Simulation summary

Cs3ScCl6 [Fm-3m] was studied in r2SCAN+rVV10, where its theoretical density equals 3.01 g/cm3, its ΔE vs. competing phases equals 66 meV/atom and its atomisation energy per atom equals 3.87 eV per atom.
Within r2SCAN, TcVB2 [#38] is found to have a formation energy from the elements of -0.68 eV per atom.
CuGeSeI [P3m1] was studied in r2SCAN, where its ion-clamped dielectric constant (r²SCAN) equals 9.31.
Within r2SCAN, PmAu4Zn [F-43m] is found to have a theoretical density of 13.87 g/cm3, a ΔE vs. competing phases of 180 meV/atom and a D(E_F) of 0.65 per eV per atom.
MnNiF6 [#225] was studied in r2SCAN+U, where its volume per atom equals 13.5 A^3/atom.
Within r2SCAN, Cr4GeS8 [#216] is found to have a volume per atom of 18.9 A^3/atom.
In experiments on SnRb2As2 (Ibam), the volume is 36.15 Å³/atom (diffraction). SnRb2As2 [#72] was studied in r2SCAN, where its volume per atom equals 36.9 A^3/atom.
MnCsSbSe4 [#82] was studied in r2SCAN, where its maximum on-site magnetic moment equals 4.30 Bohr magnetons, its μ_0M_s equals 0.00 T and its energy gain of the FM state over the most stable alternative spin configuration equals -11 meV per magnetic atom.
Within r2SCAN, Ni2KTe3 [#164] is found to have a formation energy from the elements of -0.44 eV per atom.
NiMnF4 [C2/c] was studied in r2SCAN+U, where its magnetic moment equals 0.50 μ_B/atom.
lead pyrosulfate (PbS2O7) [#2] (gap: HSE06) was studied in the Bethe-Salpeter equation (on r2SCAN's bands, from HSE06's gap), where its optical gap (first bright exciton, based on the HSE06 fundamental gap) equals 5.60 eV.
Within r2SCAN, Pt4BaSi [#63] is found to have a formation energy from the elements of -0.78 eV per atom.